Relaxed structures from a DFT study of Pt on La's site in La2O3 (P-3m1)

They can include metastable forms and reference structures, such as a clean host or a free molecule. Learned potentials proposed many of the starting structures, and made any amorphous part.

A periodic cell (La23O36Pt, charge +4, atomic moments summing to 0.9 μB), relaxed in r2SCAN with forces of up to 0.24 eV/Å left:
60
Lattice="7.8705 0 -6.1266 -3.9353 6.8161 -6.1266 3.9353 6.8161 6.1266" pbc="T T T"
O 5.378 8.229 -9.988
O 5.916 5.701 -8.408
O 1.853 5.809 -8.292
La 3.834 4.662 -7.71
La 5.84 7.844 -7.522
La 1.885 8.054 -7.498
O 3.923 9.081 -7.216
O 2.136 3.422 -6.138
O 4.133 6.495 -6.054
O 7.839 6.505 -6.119
O -0.251 7.006 -6.125
O 6.083 10.558 -6.054
O 7.857 0.6 -6.031
O 6.44 3.13 -6.036
Pt 7.873 2.272 -4.913
La 3.97 2.244 -4.686
La 2.088 5.582 -4.651
La -1.969 5.736 -4.675
La 7.896 9.241 -4.654
La 6.019 5.657 -4.605
La -0.072 8.999 -4.596
La 3.932 9.081 -4.639
La 5.86 12.587 -4.608
O -0.008 4.593 -4.129
O 4.087 4.492 -3.983
O 1.978 7.902 -4.022
O 5.939 7.984 -4.025
O 3.886 11.368 -4.026
O 7.842 11.514 -3.981
O 6.432 1.48 -3.869
O 7.913 3.951 -3.866
O 0.004 2.273 -2.433
O 3.946 2.245 -2.294
O 9.813 5.688 -2.277
O 2.025 5.566 -2.214
O 6.075 5.719 -2.163
O -0.052 8.923 -2.158
O 7.938 9.191 -2.217
O 1.847 12.497 -2.216
O 3.939 9.086 -2.098
La 1.944 1.149 -1.661
La -0.013 4.517 -1.658
La 4.097 4.573 -1.588
La 1.992 7.842 -1.562
La 5.989 8.026 -1.564
La 9.871 7.969 -1.648
La -0.054 11.211 -1.579
La 3.83 11.389 -1.566
La 7.995 4.54 -1.399
O 3.862 6.671 -0.016
O 8.161 6.944 0.009
O 1.88 10.356 -0.02
O 1.436 3.076 0.1
O 5.513 3.402 0.069
La 3.939 9.094 1.358
La 5.758 5.62 1.471
La 1.921 5.664 1.456
O 1.937 7.929 2.005
O 5.943 7.931 1.993
O 3.813 4.443 2.15

A periodic cell (La47O72Pt, charge +1), relaxed in r2SCAN:
120
Lattice="-11.8058 -6.8161 0 0 -13.6322 0 -7.8705 0 12.2532" pbc="T T T"
O -11.8 -20.036 0.108
O -10.202 -17.246 0.109
O -11.808 -13.801 0.134
O -3.789 -13.554 0.133
O -1.611 -10.439 0.109
O -8.013 -6.73 0.131
Pt -11.806 -18.179 1.192
La -9.918 -14.853 1.523
La -5.876 -14.76 1.489
La -11.809 -11.391 1.487
La -7.871 -11.361 1.524
La -3.822 -11.392 1.524
La -1.894 -8.032 1.514
La -5.925 -7.937 1.488
La -9.868 -7.844 1.523
La -7.976 -4.571 1.514
La -3.934 -4.545 1.491
La -1.937 -1.036 1.514
O -7.896 -15.917 2.045
O -11.801 -9.063 2.044
O -3.913 -9.108 2.045
O -9.832 -12.548 2.147
O -5.863 -12.468 2.147
O -7.915 -9.07 2.148
O -5.945 -5.656 2.129
O -1.968 -5.732 2.129
O -3.891 -2.249 2.131
O -11.807 -16.366 2.226
O -1.569 -12.271 2.226
O -10.236 -5.452 2.225
O -13.718 -14.796 3.872
O -9.894 -14.802 3.892
O -5.899 -14.765 3.9
O -11.804 -11.368 3.897
O -3.881 -11.396 3.892
O -5.908 -7.952 3.898
O -13.779 -7.892 3.874
O -9.837 -7.889 3.892
O -7.923 -4.583 3.873
O -3.935 -4.546 3.918
O -7.872 -11.362 3.99
La -7.869 -15.919 4.595
La -13.774 -12.511 4.58
La -9.864 -12.524 4.59
La -5.869 -12.507 4.59
La -11.815 -9.085 4.594
La -7.881 -9.056 4.59
La -3.925 -9.084 4.594
La -5.913 -5.674 4.579
La -3.924 -2.269 4.582
La -13.762 -19.317 4.67
La -11.815 -15.914 4.67
La -9.843 -5.67 4.671
O -11.807 -18.177 5.024
O -7.872 -13.721 6.109
O -15.703 -13.644 6.072
O -11.826 -13.645 6.067
O -13.782 -10.19 6.07
O -9.912 -10.182 6.109
O -5.829 -10.183 6.109
O -7.871 -6.795 6.069
O -5.93 -3.437 6.072
O -3.916 -0.015 6.068
O -14.039 -16.85 6.194
O -11.837 -7.142 6.192
O -9.54 -3.275 6.194
La -13.755 -14.752 7.635
La -15.741 -11.362 7.62
La -7.87 -11.363 7.571
La -13.794 -7.949 7.633
La -7.864 -4.567 7.636
La -11.805 -4.546 7.59
La -15.754 -18.092 7.654
La -9.759 -14.803 7.655
La -11.799 -11.356 7.654
La -9.906 -8.007 7.653
La -5.902 -7.964 7.654
La -5.912 -1.134 7.655
O -9.843 -12.502 8.244
O -5.896 -12.499 8.243
O -7.873 -9.084 8.244
O -11.764 -15.925 8.256
O -13.762 -12.455 8.307
O -15.782 -9.1 8.304
O -9.874 -5.709 8.256
O -5.872 -5.713 8.306
O -13.779 -5.636 8.255
O -15.727 -15.825 8.392
O -11.881 -9.118 8.392
O -7.808 -2.325 8.394
O -7.871 -11.362 9.926
O -15.777 -18.109 10.15
O -13.682 -14.726 10.119
O -15.741 -11.362 10.068
O -13.857 -7.896 10.117
O -7.879 -4.646 10.121
O -11.807 -4.546 10.08
O -17.707 -14.827 10.166
O -9.762 -14.772 10.151
O -11.758 -11.331 10.166
O -9.878 -8.019 10.151
O -17.76 -7.927 10.166
La -17.761 -19.272 10.734
La -11.739 -15.932 10.743
La -9.776 -12.474 10.736
La -7.881 -9.156 10.735
La -9.894 -5.726 10.743
La -13.786 -5.612 10.743
La -15.629 -15.819 10.758
La -17.661 -12.539 10.758
La -13.761 -12.435 10.759
La -15.8 -9.11 10.757
La -11.937 -9.035 10.757
La -7.852 -2.414 10.759
O -13.725 -17.013 12.204
O -15.697 -13.605 12.205
O -17.704 -10.278 12.205
O -13.822 -10.201 12.203
O -11.854 -6.791 12.205
O -9.839 -3.465 12.205

A periodic cell (La47O72Pt, charge +3, atomic moments summing to 1.8 μB), relaxed in r2SCAN:
120
Lattice="-11.8058 -6.8161 0 0 -13.6322 0 -7.8705 0 12.2532" pbc="T T T"
O -11.827 -19.926 0.131
O -10.305 -17.283 0.133
O -11.794 -13.837 0.141
O -3.756 -13.535 0.14
O -1.426 -10.543 0.134
O -8.074 -6.7 0.16
Pt -11.802 -18.181 1.239
La -9.885 -14.811 1.512
La -5.88 -14.774 1.489
La -11.795 -11.377 1.489
La -7.86 -11.37 1.522
La -3.869 -11.414 1.526
La -5.894 -7.952 1.487
La -1.891 -7.984 1.51
La -9.823 -7.923 1.497
La -7.896 -4.572 1.484
La -3.921 -4.549 1.479
La -1.958 -1.074 1.5
O -7.895 -15.928 2.028
O -11.796 -9.054 2.029
O -3.879 -9.124 2.011
O -9.824 -12.54 2.141
O -5.853 -12.476 2.146
O -7.897 -9.076 2.14
O -5.935 -5.661 2.109
O -1.954 -5.736 2.119
O -3.893 -2.258 2.118
O -11.808 -16.443 2.247
O -1.506 -12.228 2.247
O -10.384 -5.37 2.244
O -13.776 -7.875 3.848
O -7.948 -4.614 3.825
O -13.696 -14.794 3.853
O -9.905 -14.809 3.871
O -5.902 -14.778 3.892
O -11.799 -11.357 3.892
O -3.874 -11.41 3.881
O -5.884 -7.958 3.882
O -9.818 -7.861 3.851
O -3.926 -4.553 3.902
O -7.861 -11.362 3.992
La -7.875 -15.937 4.58
La -13.765 -12.51 4.586
La -9.86 -12.525 4.586
La -5.864 -12.52 4.598
La -11.807 -9.068 4.581
La -7.862 -9.056 4.585
La -3.901 -9.091 4.581
La -5.906 -5.673 4.569
La -3.915 -2.272 4.575
La -13.761 -19.318 4.714
La -11.814 -15.917 4.712
La -9.813 -5.689 4.768
O -11.791 -18.188 5.007
O -11.823 -13.656 6.066
O -7.877 -13.737 6.099
O -15.698 -13.642 6.072
O -13.775 -10.184 6.069
O -9.906 -10.16 6.107
O -5.81 -10.171 6.104
O -7.863 -6.781 6.052
O -5.937 -3.459 6.057
O -3.901 -0.031 6.059
O -14.023 -16.855 6.173
O -11.819 -7.145 6.182
O -9.525 -3.297 6.181
La -7.861 -11.358 7.546
La -15.747 -18.081 7.643
La -9.739 -14.813 7.634
La -13.738 -14.744 7.632
La -15.728 -11.368 7.615
La -11.793 -11.344 7.638
La -13.806 -7.956 7.633
La -5.871 -7.962 7.626
La -11.795 -4.551 7.6
La -7.839 -4.575 7.645
La -5.916 -1.144 7.633
La -9.912 -8.023 7.653
O -9.84 -12.51 8.222
O -5.886 -12.504 8.217
O -7.856 -9.071 8.227
O -11.747 -15.93 8.254
O -13.743 -12.449 8.313
O -15.79 -9.106 8.306
O -9.864 -5.722 8.256
O -5.854 -5.721 8.315
O -13.776 -5.634 8.253
O -15.701 -15.821 8.386
O -11.894 -9.111 8.397
O -7.8 -2.342 8.393
O -7.869 -11.359 9.897
O -9.744 -14.778 10.145
O -13.655 -14.721 10.132
O -15.731 -11.363 10.083
O -13.876 -7.888 10.138
O -7.862 -4.664 10.142
O -11.799 -4.552 10.087
O -15.783 -18.105 10.151
O -17.681 -14.836 10.163
O -11.734 -11.318 10.177
O -9.873 -8.046 10.166
O -17.769 -7.926 10.167
La -17.75 -19.281 10.678
La -11.72 -15.934 10.732
La -15.597 -15.811 10.742
La -9.782 -12.499 10.665
La -15.808 -9.117 10.742
La -7.851 -9.134 10.669
La -11.96 -9.023 10.749
La -9.884 -5.741 10.735
La -13.783 -5.606 10.728
La -7.848 -2.436 10.747
La -17.64 -12.553 10.751
La -13.744 -12.427 10.753
O -15.71 -13.614 12.226
O -17.685 -10.224 12.246
O -13.79 -10.225 12.23
O -11.821 -6.803 12.219
O -13.754 -3.415 12.223
O -9.84 -3.447 12.215

A periodic cell (La47O72Pt, charge -1), relaxed in r2SCAN:
120
Lattice="-11.8058 -6.8161 0 0 -13.6322 0 -7.8705 0 12.2532" pbc="T T T"
O -5.912 -17.032 0.011
O -7.869 -13.629 0.007
O -9.852 -10.245 0.01
O -7.839 -6.864 0.001
O -3.964 -6.8 0.001
O -9.869 -17.048 0.205
La -9.78 -14.731 1.518
La -5.855 -14.734 1.521
La -11.811 -11.374 1.517
La -7.862 -11.34 1.502
La -3.9 -11.313 1.508
La -9.881 -7.983 1.499
La -2.02 -7.959 1.497
La -5.938 -7.945 1.517
La -7.821 -4.511 1.523
La -3.926 -4.537 1.509
La -1.925 -1.098 1.519
Pt -10.854 -17.615 1.981
O -9.83 -5.725 2.048
O -11.84 -15.852 2.051
O -7.805 -15.866 2.186
O -2.17 -12.592 2.18
O -9.829 -12.472 2.182
O -5.89 -12.469 2.167
O -11.81 -9.118 2.222
O -7.895 -9.087 2.188
O -3.969 -9.05 2.218
O -5.888 -5.678 2.187
O -1.979 -5.676 2.183
O -3.91 -2.267 2.174
O -11.76 -18.133 3.75
O -9.826 -14.736 3.949
O -13.762 -14.762 3.957
O -5.891 -14.755 3.98
O -11.804 -11.366 3.983
O -7.861 -11.348 3.956
O -3.951 -11.311 3.999
O -13.757 -7.952 4.014
O -9.852 -7.93 3.964
O -5.93 -7.947 3.982
O -7.856 -4.554 3.957
O -3.936 -4.539 3.97
La -13.747 -19.267 4.499
La -11.79 -15.883 4.588
La -7.874 -15.905 4.614
La -13.77 -12.489 4.62
La -9.821 -12.475 4.629
La -5.9 -12.481 4.618
La -11.805 -9.089 4.643
La -7.891 -9.082 4.629
La -3.938 -9.058 4.637
La -9.843 -5.662 4.592
La -5.894 -5.683 4.636
La -3.927 -2.269 4.621
O -9.887 -17.054 6.065
O -13.692 -17.023 6.079
O -11.796 -13.641 6.128
O -7.88 -13.613 6.128
O -13.787 -10.236 6.118
O -9.821 -10.224 6.121
O -7.895 -6.828 6.148
O -3.937 -6.827 6.119
O -11.796 -6.697 6.079
O -5.921 -3.432 6.125
O -3.976 -13.609 6.158
O -5.934 -10.217 6.18
La -13.779 -14.773 7.623
La -9.863 -14.743 7.639
La -15.755 -11.371 7.633
La -11.816 -11.36 7.641
La -13.809 -7.921 7.598
La -9.829 -7.931 7.643
La -7.876 -4.558 7.624
La -11.838 -4.536 7.626
La -5.918 -1.125 7.637
La -15.8 -18.204 7.666
La -7.883 -11.354 7.686
La -5.94 -7.995 7.685
O -11.823 -9.064 8.223
O -7.896 -2.275 8.249
O -15.746 -15.921 8.304
O -11.822 -15.894 8.294
O -13.786 -12.508 8.277
O -9.846 -12.479 8.323
O -15.748 -9.096 8.257
O -13.823 -5.654 8.303
O -9.857 -5.657 8.279
O -5.91 -5.722 8.293
O -5.942 -12.5 8.352
O -7.902 -9.099 8.358
O -11.837 -11.372 10.049
O -13.821 -7.923 10.023
O -7.868 -4.58 10.039
O -13.805 -14.777 10.068
O -9.882 -14.753 10.055
O -15.759 -11.371 10.066
O -17.7 -7.958 10.06
O -9.844 -7.919 10.057
O -11.842 -4.542 10.076
O -15.821 -18.175 10.166
O -17.74 -14.826 10.164
O -7.898 -11.362 10.159
La -11.814 -15.897 10.741
La -17.734 -12.513 10.742
La -13.779 -12.498 10.734
La -15.747 -9.088 10.726
La -11.829 -9.075 10.706
La -13.811 -5.682 10.744
La -9.854 -5.66 10.734
La -7.896 -2.276 10.718
La -15.728 -15.899 10.751
La -9.859 -12.492 10.819
La -17.801 -19.363 10.87
La -7.968 -9.119 10.872
O -10.119 -10.036 12.096
O -7.877 -0.31 12.101
O -11.851 -13.645 12.183
O -13.83 -10.191 12.234
O -7.889 -6.754 12.248
O -9.854 -3.454 12.22

A periodic cell (La47O72Pt, charge -3), relaxed in r2SCAN:
120
Lattice="-11.8058 -6.8161 0 0 -13.6322 0 -7.8705 0 12.2532" pbc="T T T"
O -11.809 -13.628 0.021
O -3.897 -13.63 0.011
O -7.857 -6.791 0.002
O -3.957 -6.805 0.03
O -5.868 -3.385 0.015
La -9.818 -14.812 1.511
La -5.835 -14.737 1.5
La -11.811 -11.388 1.508
La -7.859 -11.346 1.492
La -3.846 -11.336 1.534
La -2.001 -7.979 1.507
La -9.886 -7.947 1.502
La -5.926 -7.916 1.509
La -7.888 -4.479 1.515
La -3.931 -4.533 1.494
La -1.907 -1.086 1.537
Pt -10.869 -17.634 2.205
O -11.867 -15.876 2.166
O -7.79 -15.842 2.158
O -9.817 -12.504 2.155
O -5.881 -12.46 2.154
O -11.792 -9.133 2.203
O -7.891 -9.076 2.159
O -3.973 -9.053 2.198
O -9.831 -5.734 2.161
O -1.978 -5.693 2.171
O -5.908 -5.646 2.167
O -3.896 -2.264 2.172
O -2.084 -12.565 2.296
O -5.862 -14.734 3.948
O -7.867 -11.341 3.938
O -3.922 -4.538 3.949
O -13.767 -14.775 3.966
O -9.833 -14.73 3.963
O -11.8 -11.41 3.956
O -3.961 -11.313 3.996
O -13.748 -7.992 4.004
O -9.847 -7.93 3.961
O -5.948 -7.915 3.954
O -7.838 -4.539 3.962
La -13.844 -19.348 4.614
La -11.783 -15.931 4.589
La -7.865 -15.892 4.606
La -13.769 -12.512 4.617
La -9.823 -12.492 4.613
La -5.906 -12.474 4.609
La -7.89 -9.065 4.611
La -5.897 -5.66 4.616
La -9.848 -5.638 4.591
La -3.929 -2.269 4.618
La -11.784 -9.118 4.655
La -3.96 -9.05 4.654
O -11.883 -18.219 5.139
O -11.79 -13.63 6.145
O -7.845 -13.6 6.116
O -3.938 -13.615 6.095
O -13.768 -10.263 6.13
O -9.818 -10.235 6.122
O -5.95 -10.191 6.14
O -7.869 -6.808 6.131
O -3.938 -6.79 6.103
O -5.881 -3.384 6.101
O -9.568 -3.253 6.191
O -14.075 -16.838 6.252
O -11.786 -7.173 6.261
La -15.743 -18.12 7.645
La -13.791 -14.79 7.629
La -9.808 -14.774 7.638
La -15.73 -11.347 7.629
La -13.718 -7.971 7.63
La -11.81 -4.548 7.557
La -7.874 -4.495 7.621
La -11.791 -11.412 7.668
La -7.868 -11.348 7.672
La -9.864 -7.96 7.659
La -5.958 -7.922 7.665
La -5.87 -1.09 7.66
O -11.794 -15.933 8.242
O -13.756 -5.667 8.233
O -9.854 -5.654 8.248
O -15.81 -15.847 8.348
O -13.788 -12.49 8.296
O -9.806 -12.492 8.329
O -5.913 -12.462 8.328
O -15.731 -9.083 8.278
O -7.878 -9.106 8.347
O -5.892 -5.643 8.274
O -7.807 -2.226 8.33
O -11.796 -9.17 8.357
O -15.706 -18.184 10.058
O -13.712 -14.75 10.07
O -9.857 -14.768 10.059
O -17.772 -14.693 10.071
O -11.802 -11.432 10.088
O -7.871 -11.361 10.145
O -15.738 -11.341 10.072
O -17.653 -7.903 10.084
O -13.786 -7.913 10.061
O -9.83 -7.921 10.087
O -7.877 -4.568 10.059
O -11.805 -4.543 10.113
La -15.756 -15.866 10.736
La -11.783 -15.907 10.729
La -17.71 -12.472 10.739
La -13.772 -12.491 10.745
La -15.726 -9.063 10.737
La -13.77 -5.664 10.73
La -9.839 -5.674 10.729
La -7.853 -2.25 10.749
La -17.709 -19.265 10.824
La -9.806 -12.495 10.833
La -11.802 -9.116 10.758
La -7.862 -9.109 10.832
O -17.48 -16.865 11.972
O -10.105 -10.104 12.134
O -7.88 -0.292 12.133
O -15.71 -13.593 12.225
O -17.71 -10.233 12.245
O -13.819 -10.183 12.22
O -9.822 -3.449 12.245

A periodic cell (La47O72Pt, charge -2, atomic moments summing to 0.9 μB), relaxed in r2SCAN:
120
Lattice="-11.8058 -6.8161 0 0 -13.6322 0 -7.8705 0 12.2532" pbc="T T T"
O -9.694 -16.947 0.024
O -7.87 -13.623 0.009
O -3.912 -13.632 0.004
O -7.84 -6.837 0.003
O -3.969 -6.798 0.026
O -0.029 -6.763 0.012
O -5.896 -3.408 0.038
La -9.786 -14.744 1.517
La -5.838 -14.742 1.52
La -11.826 -11.382 1.512
La -7.856 -11.343 1.501
La -3.858 -11.332 1.538
La -9.888 -7.974 1.498
La -2.024 -7.958 1.503
La -5.935 -7.93 1.516
La -7.826 -4.494 1.524
La -3.931 -4.538 1.512
La -1.92 -1.08 1.54
Pt -10.855 -17.616 1.959
O -11.858 -15.854 2.095
O -9.829 -5.732 2.095
O -7.792 -15.849 2.186
O -9.825 -12.471 2.175
O -5.883 -12.467 2.16
O -11.811 -9.126 2.209
O -7.898 -9.085 2.174
O -3.977 -9.058 2.203
O -5.892 -5.67 2.196
O -1.986 -5.685 2.191
O -3.9 -2.269 2.184
O -2.081 -12.554 2.283
O -9.831 -14.731 3.943
O -7.864 -11.344 3.95
O -13.774 -14.778 3.958
O -5.864 -14.74 3.97
O -11.809 -11.399 3.973
O -3.969 -11.315 4.001
O -13.763 -7.985 4.014
O -9.86 -7.93 3.953
O -5.951 -7.934 3.973
O -7.852 -4.543 3.956
O -3.935 -4.546 3.971
La -13.845 -19.338 4.606
La -11.79 -15.868 4.579
La -7.863 -15.888 4.623
La -13.776 -12.506 4.632
La -9.823 -12.478 4.628
La -5.913 -12.479 4.623
La -7.9 -9.075 4.624
La -9.821 -5.667 4.583
La -5.901 -5.677 4.641
La -3.932 -2.282 4.634
La -11.801 -9.113 4.657
La -3.962 -9.058 4.657
O -11.844 -18.177 4.839
O -11.799 -13.661 6.123
O -7.861 -13.605 6.117
O -3.957 -13.611 6.13
O -13.778 -10.266 6.135
O -9.827 -10.232 6.114
O -7.912 -6.81 6.123
O -3.948 -6.823 6.12
O -5.902 -3.412 6.117
O -5.951 -10.193 6.179
O -9.623 -3.269 6.181
O -14.025 -16.887 6.26
O -11.81 -7.068 6.251
La -11.84 -4.545 7.513
La -13.811 -14.81 7.645
La -9.824 -14.779 7.641
La -15.749 -11.37 7.646
La -13.749 -7.959 7.627
La -7.89 -4.508 7.623
La -15.773 -18.134 7.671
La -11.813 -11.407 7.669
La -7.875 -11.349 7.694
La -5.974 -7.961 7.702
La -9.882 -7.948 7.654
La -5.884 -1.102 7.662
O -11.813 -15.939 8.246
O -13.783 -5.653 8.249
O -9.888 -5.642 8.236
O -13.796 -12.514 8.305
O -9.823 -12.489 8.333
O -11.815 -9.16 8.329
O -15.745 -9.103 8.28
O -5.913 -5.69 8.296
O -7.828 -2.236 8.322
O -15.818 -15.866 8.386
O -5.931 -12.481 8.354
O -7.911 -9.101 8.368
O -13.801 -7.919 10.047
O -7.893 -4.572 10.047
O -15.768 -18.179 10.13
O -13.773 -14.785 10.105
O -9.878 -14.773 10.059
O -15.757 -11.37 10.084
O -11.826 -11.428 10.086
O -17.667 -7.928 10.089
O -9.859 -7.912 10.083
O -11.837 -4.539 10.077
O -17.779 -14.77 10.155
O -7.879 -11.355 10.172
La -11.797 -15.917 10.726
La -15.732 -9.083 10.74
La -11.829 -9.116 10.748
La -13.785 -5.678 10.728
La -9.868 -5.656 10.72
La -7.875 -2.264 10.745
La -15.764 -15.889 10.78
La -17.746 -12.489 10.75
La -13.784 -12.503 10.753
La -9.832 -12.504 10.83
La -17.756 -19.33 10.856
La -7.955 -9.105 10.862
O -10.108 -10.08 12.113
O -7.881 -0.295 12.116
O -13.827 -10.191 12.221
O -9.851 -3.457 12.234
O -17.727 -10.238 12.251

A periodic cell (La47O72Pt, atomic moments summing to 0.9 μB), relaxed in r2SCAN:
120
Lattice="-11.8058 -6.8161 0 0 -13.6322 0 -7.8705 0 12.2532" pbc="T T T"
O -5.925 -17.034 0.006
O -11.809 -13.627 0.014
O -7.88 -13.631 0.004
O -9.843 -10.216 0.006
O -7.882 -6.818 0.023
O -9.949 -17.09 0.202
La -9.767 -14.687 1.495
La -5.854 -14.73 1.505
La -11.807 -11.365 1.497
La -7.845 -11.328 1.488
La -3.892 -11.31 1.497
La -9.879 -7.994 1.469
La -5.932 -7.944 1.5
La -2.035 -7.95 1.461
La -7.779 -4.516 1.498
La -3.913 -4.524 1.488
La -1.916 -1.085 1.498
Pt -10.889 -17.632 1.922
O -11.824 -15.924 2.038
O -9.885 -5.668 2.036
O -7.82 -15.871 2.15
O -2.141 -12.572 2.164
O -9.818 -12.461 2.164
O -5.88 -12.468 2.152
O -11.806 -9.115 2.204
O -7.89 -9.078 2.169
O -3.968 -9.044 2.204
O -5.877 -5.67 2.166
O -1.973 -5.671 2.154
O -3.902 -2.253 2.151
O -11.715 -18.105 3.694
O -13.743 -14.763 3.91
O -9.833 -14.738 3.911
O -7.85 -11.343 3.944
O -9.845 -7.906 3.925
O -7.863 -4.553 3.918
O -3.931 -4.53 3.943
O -5.89 -14.758 3.958
O -11.798 -11.365 3.961
O -3.937 -11.308 3.989
O -13.748 -7.939 3.999
O -5.923 -7.939 3.969
La -13.738 -19.259 4.48
La -11.795 -15.859 4.629
La -7.871 -15.899 4.591
La -13.769 -12.486 4.593
La -9.813 -12.47 4.613
La -5.888 -12.479 4.601
La -11.797 -9.089 4.617
La -7.888 -9.075 4.605
La -3.927 -9.049 4.616
La -9.826 -5.67 4.638
La -5.887 -5.673 4.615
La -3.913 -2.264 4.598
O -9.895 -17.056 6.037
O -13.639 -17.016 6.034
O -11.769 -6.654 6.044
O -11.797 -13.666 6.099
O -7.887 -13.618 6.106
O -3.973 -13.605 6.149
O -13.785 -10.238 6.096
O -9.819 -10.207 6.094
O -7.915 -6.801 6.119
O -3.917 -6.824 6.093
O -5.924 -3.44 6.104
O -5.925 -10.212 6.174
La -15.81 -18.208 7.649
La -13.766 -14.762 7.618
La -9.849 -14.734 7.637
La -15.745 -11.374 7.613
La -11.815 -11.338 7.62
La -13.82 -7.914 7.587
La -9.831 -7.919 7.634
La -7.859 -4.557 7.628
La -11.836 -4.527 7.625
La -5.92 -1.133 7.612
La -7.887 -11.348 7.659
La -5.925 -8.001 7.662
O -15.744 -9.101 8.236
O -11.829 -9.045 8.203
O -7.895 -2.281 8.24
O -15.729 -15.921 8.282
O -11.809 -15.885 8.29
O -13.773 -12.501 8.264
O -9.852 -12.472 8.299
O -5.944 -12.503 8.325
O -7.898 -9.085 8.328
O -5.899 -5.732 8.28
O -13.825 -5.643 8.289
O -9.851 -5.641 8.274
O -9.869 -14.739 10.047
O -11.83 -11.358 10.031
O -17.693 -7.966 10.031
O -13.833 -7.91 10.02
O -9.849 -7.905 10.036
O -7.855 -4.591 10.049
O -17.728 -14.839 10.149
O -13.793 -14.765 10.062
O -15.757 -11.373 10.054
O -7.905 -11.36 10.126
O -11.844 -4.535 10.081
O -15.829 -18.167 10.154
La -15.705 -15.89 10.723
La -11.796 -15.883 10.732
La -17.717 -12.522 10.725
La -13.765 -12.482 10.724
La -15.746 -9.097 10.704
La -11.834 -9.065 10.694
La -13.812 -5.672 10.726
La -9.858 -5.65 10.721
La -7.89 -2.275 10.709
La -17.806 -19.379 10.819
La -9.86 -12.483 10.8
La -7.98 -9.11 10.823
O -10.111 -10.016 12.088
O -7.851 -0.306 12.091
O -11.841 -13.63 12.168
O -13.827 -10.184 12.217
O -11.819 -6.811 12.25
O -9.843 -3.444 12.201

A periodic cell (La47O72Pt, charge +2, atomic moments summing to 0.9 μB), relaxed in r2SCAN with forces of up to 0.10 eV/Å left:
120
Lattice="-11.8058 -6.8161 0 0 -13.6322 0 -7.8705 0 12.2532" pbc="T T T"
O -11.803 -20.017 0.121
O -10.317 -17.279 0.134
O -11.805 -13.809 0.139
O -1.491 -10.47 0.134
O -8.05 -6.723 0.149
O -3.762 -13.536 0.152
Pt -11.807 -18.188 1.226
La -9.922 -14.838 1.531
La -5.884 -14.767 1.492
La -11.807 -11.393 1.494
La -7.87 -11.366 1.525
La -3.85 -11.403 1.522
La -1.891 -8.015 1.521
La -9.862 -7.885 1.514
La -5.919 -7.947 1.492
La -7.953 -4.586 1.508
La -3.934 -4.55 1.488
La -1.948 -1.073 1.496
O -7.907 -15.929 2.016
O -11.803 -9.072 2.042
O -3.902 -9.118 2.021
O -5.854 -12.466 2.148
O -7.912 -9.077 2.148
O -5.955 -5.655 2.117
O -1.968 -5.731 2.126
O -3.897 -2.257 2.122
O -9.829 -12.549 2.15
O -1.502 -12.236 2.236
O -10.308 -5.418 2.236
O -11.807 -16.38 2.254
O -13.777 -7.875 3.847
O -7.938 -4.592 3.848
O -13.721 -14.797 3.87
O -9.895 -14.802 3.894
O -5.905 -14.772 3.892
O -11.805 -11.367 3.9
O -3.874 -11.407 3.879
O -5.901 -7.953 3.892
O -9.838 -7.874 3.876
O -3.939 -4.552 3.911
O -7.867 -11.363 3.998
La -7.871 -15.928 4.59
La -13.774 -12.513 4.585
La -9.866 -12.523 4.594
La -5.869 -12.516 4.597
La -11.82 -9.082 4.594
La -7.878 -9.052 4.589
La -3.922 -9.09 4.594
La -5.921 -5.671 4.584
La -3.918 -2.271 4.577
La -13.771 -19.323 4.715
La -11.821 -15.921 4.686
La -9.832 -5.671 4.719
O -11.808 -18.186 5.024
O -7.868 -13.738 6.109
O -11.838 -13.646 6.067
O -13.787 -10.18 6.061
O -9.919 -10.165 6.11
O -5.813 -10.18 6.112
O -7.872 -6.781 6.056
O -3.909 -6.827 6.077
O -5.934 -3.444 6.066
O -3.901 -0.024 6.053
O -14.047 -16.857 6.186
O -11.849 -7.151 6.194
O -9.526 -3.297 6.183
La -9.75 -14.813 7.64
La -13.748 -14.745 7.626
La -15.743 -11.366 7.617
La -11.792 -11.351 7.647
La -7.865 -11.361 7.556
La -13.81 -7.954 7.634
La -9.921 -8.02 7.65
La -5.889 -7.966 7.644
La -11.808 -4.554 7.588
La -7.859 -4.58 7.634
La -5.923 -1.142 7.641
La -15.757 -18.077 7.656
O -11.757 -15.93 8.246
O -9.84 -12.511 8.226
O -5.892 -12.505 8.23
O -7.872 -9.076 8.233
O -13.755 -12.447 8.303
O -15.794 -9.105 8.303
O -9.877 -5.724 8.255
O -5.869 -5.722 8.312
O -13.79 -5.633 8.258
O -15.713 -15.817 8.397
O -11.897 -9.116 8.397
O -7.811 -2.34 8.391
O -7.87 -11.361 9.908
O -9.759 -14.775 10.142
O -13.664 -14.718 10.121
O -15.742 -11.363 10.067
O -13.876 -7.892 10.128
O -7.878 -4.657 10.127
O -11.805 -4.551 10.076
O -15.795 -18.102 10.168
O -17.696 -14.838 10.176
O -11.741 -11.324 10.178
O -9.885 -8.034 10.16
O -17.768 -7.935 10.16
La -17.764 -19.292 10.704
La -11.734 -15.939 10.729
La -9.774 -12.488 10.701
La -13.76 -12.426 10.748
La -15.812 -9.12 10.746
La -7.875 -9.143 10.696
La -9.894 -5.735 10.736
La -13.789 -5.605 10.738
La -7.857 -2.426 10.749
La -15.605 -15.809 10.756
La -17.655 -12.546 10.755
La -11.959 -9.027 10.752
O -13.727 -17.02 12.204
O -15.686 -13.593 12.203
O -17.697 -10.266 12.213
O -13.813 -10.218 12.213
O -11.859 -6.785 12.202
O -9.846 -3.451 12.21
